Simulation summary

Nb; LAK; mean density of states in a window of roughly ±0.2 eV centred on E_F: 1.494 states/eV per atom; Fermi velocity averaged over the Fermi surface: 5.552 10⁵ m/s; Hill shear modulus: 24.11 GPa; Young's modulus (Voigt–Reuss–Hill average): 68.83 GPa; C11: 222.2 GPa; C12: 126.7 GPa [experiment: shear modulus = 39 GPa (bcc), Young's modulus = 105 GPa (bcc, 298 K), C11 = 246 GPa (single crystal, 300 K), C12 = 134.5 GPa (bcc, single crystal, 300 K, adiabatic)]
Ru3Zr (Pm-3m); RPBE+SOC; calculated VBM–CBM gap: 0.00 eV
RhRu3 (Pm-3m); r2SCAN meta-GGA; average volume per atom: 13.6 Å³ per atom
hexagonal close-packed Re, ε_biax = +3% in the (10-10) plane; EAM (force field) (remark: without LO-TO splitting); highest-frequency Γ mode without LO–TO splitting: 231 1/cm